Simulation summary

Compound; Space group; System; Theory; Remark; Result; experiment
La3Sb2S; P-3m1, #164; -; r2SCAN; -; E_f -1.81 eV atom⁻¹; -
BaPd2InGe; P4/nmm; -; PBEsol; -; bulk modulus B 81 GPa; -
intermetallic Ti2AgCu3; P3m1, #156; point defect Zn(Ag), 1 in 9; r2SCAN; -; substitutional energy -0.62 eV; -
InSb5Te9; P1, #1; neutral point defect Sb(Te) (site 5 of 9), 30-atom cell, from the pure elements; PET-OMat-S+D3(BJ) (machine-learned potential); -; defect formation enthalpy ΔH_f 0.56 eV; -
LaYMn4Si4; P4/mmm; Zn substituting for Mn, 1 in 12; PBEsol; -; substitutional energy 0.50 eV; -
ordered GaTe0.5Se0.5; P-1, #2; neutral point defect V(Ga) (site 2 of 4), 32-atom cell, from the pure elements; r2SCAN+D3(BJ); doubtful: it includes the strain energy of another functional's geometry; defect formation enthalpy ΔH_f 2.08 eV; -
scheelite-type CaMoO4; I41/a; (101) surface, 14.2 Å film; HSE06; -; electron affinity 2.05 eV; -
intermetallic Fe5Co4Pd(110) surface; P4/m, #83; 9.0 Å film; EAM (force field); -; surface energy γ 2.00 J/m^2; -
intermetallic Zr4NbPd3(110) surface; P4/mmm, #123; 7.2 Å film; r2SCAN+D3(BJ); -; calculated energy band gap 0.00 eV; -
intermetallic PdNi5(10-10) surface; P-3m1, #164; 8.8 Å film; r2SCAN+rVV10; -; "DOS within ~0.2 eV of E_F 0.954 states/eV per atom; electron spin polarization in an energy window around E_F -69.10 %; maximum site-projected spin moment 1.015 μ_B"; -
cesium lanthanum telluride (CsLaTe2); R-3m, #166; (11-20) surface, 4.7 Å film; PBEsol; -; surface energy γ 0.36 J/m^2; -
cadmium tin telluride (CdSn4Te5); I4/m, #87; (100) surface, 9.8 Å film; MS1; doubtful: the gap is so narrow that the bands may be crossed or inverted; calculated lowest direct band-gap energy E_dir 0.627 eV; -
V3C2; R-3c; (0001) surface, 6.8 Å film; PBEsol; -; surface energy γ 3.81 J/m^2; -
Ti6C2NO3; C2/m, #12; neutral point defect V(Ti) (site 2 of 2), 36-atom cell; PBEsol; -; DOS within ~0.4 eV of E_F 0.386 states/eV per atom; -
Ga6PAs4Sb; Cm; neutral P-on-As antisite (site 2 of 4), 36-atom cell, from the pure elements; HSE06; doubtful: it includes the strain energy of another functional's geometry; defect formation enthalpy ΔH_f -0.04 eV; -
intermetallic VAu5; P2/m, #10; -; MACE-MPA-0 (machine-learned potential); -; bulk modulus B 128 GPa; -
magnesium scandium gold silicide (MgScAu2Si2); P-6m2, #187; -; HSE06; -; calculated energy band gap 0.00 eV; -
BaH2Cu3V2O10; C2/m; -; PBEsol; "not the ground state; doubtful: two programs disagree under PBEsol"; "DOS within ~0.4 eV of E_F 0.260 states/eV per atom; electron spin polarization in an energy window around E_F -44.56 %"; -
cobalt nickel boride (Co2NiB); I-4, #82; (110) surface, 11.8 Å film; HSE06; doubtful: the cells may differ in a second way, such as a distortion that only some of them made, so their differences needn't come from the stated change; E_vac − E_F 4.62 eV; -
intermetallic RuNi2Cu2Al5; Amm2, #38; -; SevenNet-l3i5 (machine-learned potential); -; E_f -0.54 eV atom⁻¹; -
Pb5SnTe6; C2/m; -; r2SCAN; -; harmonic mean of the directional hole effective masses 0.116 mₑ; -
barium ruthenium copper oxide (Ba3RuCu2O9); P-3m1, #164; neutral point defect V(O) (next to 1 Cu and 1 Ru), 30-atom cell; r2SCAN; doubtful: the cells may be in different spin or electronic states, so their differences needn't come from the stated change; "electron spin polarization in an energy window around E_F 58.75 %; total magnetic moment per cell 4.982 μ_B"; -
Sc3Zr5N8; R-3m; neutral N vacancy (next to 2 Sc and 4 Zr), 32-atom cell; HSE06; -; DOS within ~0.4 eV of E_F 0.207 states/eV per atom; -
InSb2Se; P-1; (010) surface, 14.0 Å film; r2SCAN; -; surface energy γ 0.05 J/m^2; -
intermetallic Pd5Al6; C2/m, #12; neutral point defect Pd(Al) (13-fold site), 33-atom cell, Al-rich; MACE-MPA-0 (machine-learned potential); -; defect formation enthalpy ΔH_f 2.07 eV; -
erbium copper silicide (ErCuSi); P63/mmc, #194; point defect Lu(Er), 1 in 8; PBEsol; -; "electron spin polarization in an energy window around E_F -75.82 %; total magnetic moment per cell 19.18 μ_B; maximum site-projected spin moment 2.639 μ_B"; -
intermetallic Pd12Au3Bi; P4/mmm, #123; neutral point defect V(Au) (site 2 of 2), 32-atom cell, from the pure elements; TM; doubtful: it includes the strain energy of another functional's geometry; defect formation enthalpy ΔH_f 2.08 eV; -
D019 Ti3Al; -; point defect Ge(Ti), 1 in 18; HSE06; doubtful: it includes the strain energy of another functional's geometry; substitutional energy -0.48 eV; -
Na3PS4; Pmn21, #31; -; HSE06; -; volume per atom 26.0 Å3/atom; Na3PS4 (P-421c): volume 21.44 Å³/atom (300 K, diffraction)
yttrium copper arsenide (YCu2As2); P-3m1, #164; neutral point defect V(As), 30-atom cell; PBEsol; -; DOS within ~0.4 eV of E_F 0.349 states/eV per atom; -
Hf4GeC2Bi; P-6m2; (11-20) surface, 5.0 Å film; HISS; -; E_vac − E_F 3.74 eV; -
rubidium lithium rhodium hydride (Rb2LiRhH6); P-3m1, #164; (11-20) surface, 11.8 Å film; PBEsol; -; ionisation energy 4.29 eV; -